DFT results

La₂CuAl₇ (P4mm), substitutional Ag on the Cu site, 1/4 substitution; r2SCAN+rVV10; density of states within about 0.4 eV of the Fermi energy: 0.345 states/eV per atom
tantala (Ta₂O₅) (Pmmn), substitutional Hf on the Ta site, with 12.5% hafnium; PBEsol; lattice constant a: 3.859 Å; unit cell dimension b: 13.09 Å; unit cell dimension c: 3.883 Å; mean dopant-site bond length (CN = 6): 2.059 Å; relative change in mean atomic volume: 1.331 %
IrCo₆ (C2/m); MACE-MPA-0 (machine-learned potential); mean atomic volume: 12 Å3/atom
HfZrGeSi₃ (C2); r²SCAN; density of states within about 0.4 eV of the Fermi energy: 0.294 states/eV per atom
wurtzite gallium(III) nitride(10-10) slab (P6₃mc), thickness t = 5.5 Å; vdW-DF-cx; computed electronic band gap: 1.9 eV; vs experiment: bulk GaN (wurtzite, P63mc): band gap 3.4 eV (optical)
TiTaSi₄ (C2), substitutional Zr on the Ti site, 1/5 substitution; r²SCAN; density of states within about 0.4 eV of the Fermi energy: 0.379 states/eV per atom
CoCrFeO4 (Imma); PBE+U (remark: not the ground state); net spin moment: 1.6 μB/atom; vs experiment: CoCrFeO4 (spinel, Fd-3m): saturation moment per atom 0.143 μB (4 K)
CuPt-ordered GaP₀.₅As₀.₅, neutral F at an interstitial site, supercell of 28 atoms; PBEsol; maximum atomic displacement in the host lattice: 0.127 Å
magnesium metastannate (MgSnO₃) (C2/m); PBEsol; lattice constant a: 12.68 Å; unit cell dimension b: 3.227 Å; unit cell dimension c: 6.244 Å; mass per unit volume: 5.150 g cm⁻³; mean nearest-neighbour (NN) spacing: 1.964 Å; lattice angle β of the conventional cell: 105.5 °
chalcopyrite cadmium tin arsenide(110) slab, thickness t = 6.5 Å; r²SCAN; valence band maximum below the vacuum level: 5.2 eV
orthorhombic platinum silicide (Pnma); WC; density of states within about 0.2 eV of the Fermi energy: 0.244 states/eV per atom
MgNi₂O₃ (P-3m1); PBEsol (remark: doubtful); computed electronic band gap: 0.0 eV